GW (G₀W₀@PBE) gives NbCoSn (#216) a theoretical smallest valence-to-conduction band gap at the same k-point of 1.609 eV.
HSE06@PBE gives hexagonal ZnS ((0001)-plane biaxial strain: -1.5%, cell clamped out of plane) a theoretical smallest valence-to-conduction band gap at the same k-point of 3.320 eV. Measurements on unstrained ZnS (2H, P63mc) find a band gap of 3.91 eV (2 K, gap at Gamma).
DFT-PBE predicts that Cs4GaNbBr12 (#166) (uniaxially strained by +0.5% along [1-100]) has a theoretical smallest valence-to-conduction band gap at the same k-point of 0.365 eV.
PW91 predicts that wurtzite AlN (P63mc) has a theoretical smallest valence-to-conduction band gap at the same k-point of 4.035 eV. Experiment gives it a band gap of 6.02 eV (wurtzite, 298 K).
PBE0@PBE gives BaH2 (Pnma) a theoretical smallest valence-to-conduction band gap at the same k-point of 5.101 eV.
HSE06@PBE predicts that BaLaGaO4 (I4mm) (+3% uniaxial strain along [001], other dimensions held) has a theoretical smallest valence-to-conduction band gap at the same k-point of 4.393 eV.
DFT (r2SCAN) predicts that GaSb has a theoretical smallest valence-to-conduction band gap at the same k-point of 0.394 eV. In the lab, it shows a band gap of 0.73 eV (zinc blende, 300 K, direct).
PBE+D4 predicts that cubic LaAlO3 (biaxial ε_∥ = +2%, (111) plane) has a theoretical smallest valence-to-conduction band gap at the same k-point of 3.460 eV. As measured, unstrained LaAlO3 (R-3c) has a band gap of 5.6 eV (single crystal, optical measurement).
HSEsol predicts that HfSiC2 (#156) has a theoretical smallest valence-to-conduction band gap at the same k-point of 1.327 eV.
DFT-PBE gives ordered In0.75Al0.25Sb (#156) (remark: doubtful: the gap is so narrow that the bands may be crossed or inverted) a theoretical smallest valence-to-conduction band gap at the same k-point of 0.051 eV.
HSE06@PBE predicts that ordered Ga0.75Al0.25P (#156) (uniaxially strained by -1% along [0001]) has a theoretical smallest valence-to-conduction band gap at the same k-point of 2.237 eV.
HSE06@PBE predicts that Mg3CTe (#221) (biaxial ε_∥ = -1.2%, (001) plane) has a theoretical smallest valence-to-conduction band gap at the same k-point of 1.307 eV.
DFT (LDA) gives Lu2ScAlO6 (#87) (4 GPa) a theoretical smallest valence-to-conduction band gap at the same k-point of 3.528 eV.
vdW-DF-cx predicts that MoSTe (#160) has a theoretical smallest valence-to-conduction band gap at the same k-point of 1.522 eV.
hybrid DFT (HSE06) gives SiO2 (#20) ((100)-plane biaxial strain: -4.5%, cell clamped out of plane) a theoretical smallest valence-to-conduction band gap at the same k-point of 7.618 eV. Measurements on unstrained SiO2 (P42/mnm) find an optical gap of 8.75 eV (single crystal, 290 K, optical absorption threshold).
HSE06@PBE predicts that InGa3N4 (P-4m2) (+1.2% biaxial strain in the (001) plane) has a theoretical smallest valence-to-conduction band gap at the same k-point of 2.002 eV. When In0.25Ga0.75N (alloy, wurtzite, P63mc) is measured, the band gap is 2.71 eV (film, spectroscopic ellipsometry).